Calculated properties

Crystal, Symmetry, System, lab value, Functional, Remark, Result
rhombohedral perovskite AlO3Pr, -, -, -, rVV10, -, energy of formation -3.45 eV per atom
half-Heusler HfNiSn, F-43m, -, -, PBE0, -, bulk modulus 140 GPa
C14 Os2Y, -, -, -, r²SCAN, -, cohesive energy 7.07 eV per atom
tetragonal BH4K, -, -, volume 12.01 Å³/atom (diffraction), r2SCAN+rVV10, -, volume 11.6 Å³ per atom
FeB-type NiY, -, -, volume 20.34 Å³/atom (diffraction), rVV10, -, volume 20.4 Å³ per atom
CaWO4, I41/a, -, -, LDA, -, highest phonon at Γ with LO-TO splitting 917 cm⁻¹
B1 AgBr, -, r2SCAN-optimized structure, volume 24.07 Å³/atom (diffraction), AFQMC, "in a supercell of 8 atoms, carried to the infinite crystal by the RPA", volume 23.9 Å³ per atom
Ba2HgS5, Pnma, r2SCAN+rVV10 optimized structure, -, DD-RSH-CAM with spin-orbit coupling, -, theoretical least direct gap 3.32 eV
rhombohedral O3V2, -, -, "formation enthalpy -1218.8 kJ/mol (hexagonal, 298 K)", r²SCAN, -, energy of formation -2.67 eV per atom
LaRu4P12, Im-3, -, -, MS2, -, energy of formation -0.68 eV per atom
Ba4Cu3Ge20 clathrate, -, -, volume 22.53 Å³/atom (diffraction), revTPSS, -, volume 22.2 Å³ per atom
thenardite-type Cd2O4Si, -, -, -, r²SCAN, -, cohesive energy 4.65 eV per atom
cubic Cl3MnTl, -, -, -, BEEF-vdW, -, bulk modulus 29 GPa
Si2Y, P6/mmm, -, -, BEEF-vdW, -, energy of formation -0.50 eV per atom
α-Bi2Te3, -, -, "C33 52 GPa (Brillouin scattering near the c axis), C44 25 GPa (Brillouin scattering near the c axis), C66 23.35 GPa (single crystal, 300 K, sound velocity)", r2SCAN+rVV10, -, elastic constant C33 32.2 GPa; elastic constant C44 19.5 GPa; elastic constant C66 25.6 GPa
B1 SmTe, -, 4f electrons treated as valence, a = 6.594 Å (cubic), B3LYP, -, lattice constant a 6.758 Å
rock-salt LiBr, Fm-3m, -, "shear modulus 14.7 GPa (rock salt, 300 K, Hill average of single-crystal elastic constants, ultrasonic pulse), Young's modulus 37.67 GPa (NaCl structure, polycrystal, 298 K, Voigt-Reuss-Hill average of single-crystal constants, from single-crystal elastic constants), Poisson's ratio 0.267 (single crystal, 300 K), C11 39.4 GPa (rocksalt), C12 18.7 GPa (300 K)", BLYP, -, isotropic shear modulus 12.1 GPa; isotropic Young's modulus 30.9 GPa; isotropic Poisson's ratio 0.274; elastic constant C11 31.3 GPa; elastic constant C12 18.5 GPa; elastic constant C13 18.5 GPa
beta-CdP2, P43212, on the r2SCAN structure, "band gap 2.02 eV (single crystal, 293 K)", "r2SCAN with independent particles and G0W0's gap, where absorption reaches 1 per μm", "by direct transitions alone, 0.32 eV above the indirect gap", theoretical optical gap 2.53 eV
CdCl2, R-3m, -, -, HSE06, the highest of several in any direction, LO phonon at Γ 230 cm⁻¹
Tl2Hg3S4, C2/c, -, "volume 25.07 Å³/atom (293 K, diffraction)", HSEsol, -, volume 25.5 Å³ per atom
magnesite (CMgO3), -, -, "C33 156 GPa (ultrasonic), C44 59.7 GPa (Brillouin spectroscopy), C66 93 GPa (Brillouin scattering)", rev-vdW-DF2, -, elastic constant C33 149 GPa; elastic constant C44 55.6 GPa; elastic constant C66 91.1 GPa
hcp Mg, P63/mmc, -, "bulk modulus 35 GPa (hcp, 298 K)", LAK, -, bulk modulus 42 GPa
CdEuGeS4, Ama2, -, -, PBE+D3, -, spin moment of Eu 6.75 μB
Cl5Ta, C2/m, -, -, LAK, -, lattice constant a 18.317 Å; lattice constant b 17.906 Å; lattice constant c 5.850 Å; cell angle β 90.76 degrees
Cr2K3P3S12, P21/c, -, -, HSEsol, it relaxed far from the starting structure; in its own antiferromagnetic order, net moment 0.00 μB per atom
cubic BaZrO3, Pm-3m, -, volume 14.73 Å³/atom (diffraction), r2SCAN0, -, volume 14.6 Å³ per atom
rock-salt FNa, Fm-3m, -, highest zone-centre phonon 250.5 cm⁻¹, "PET-OMat, harmonic, on a structure that the potential relaxed and DFT didn't", without LO-TO splitting, top optical phonon 228 cm⁻¹
cubic CdIn2S4, -, -, band gap 2.3 eV (spinel), optB86b-vdW, -, theoretical band gap 1.09 eV
NaCaB5O6(OH)6·5H2O, P-1, -, -, BEEF-vdW, -, lattice constant a 6.802 Å; lattice constant b 9.039 Å; lattice constant c 13.142 Å; cell angle α 104.97 degrees; cell angle β 90.34 degrees; cell angle γ 109.88 degrees
B1 ClLi, -, -, "longitudinal speed of sound 5.17 km/s (rock salt, 300 K, Hill average of single-crystal constants, ultrasonic pulse), transverse speed of sound 3.052 km/s (rock salt, 295 K, Hill average of measured single-crystal constants, ultrasonic pulse), Debye temperature 422 K", vdW-DF-cx, -, longitudinal speed of sound 5.62 km/s; transverse speed of sound 3.39 km/s; Debye temperature 437 K
tetragonal TlInSe2, I4/mcm, -, "smallest direct gap 1.36 eV (TlSe type, single crystal, forbidden direct transition fit, optical absorption)", revPBE+D3, -, theoretical least direct gap 0.58 eV
witherite (BaCO3), -, -, -, B3LYP, -, theoretical least direct gap 6.52 eV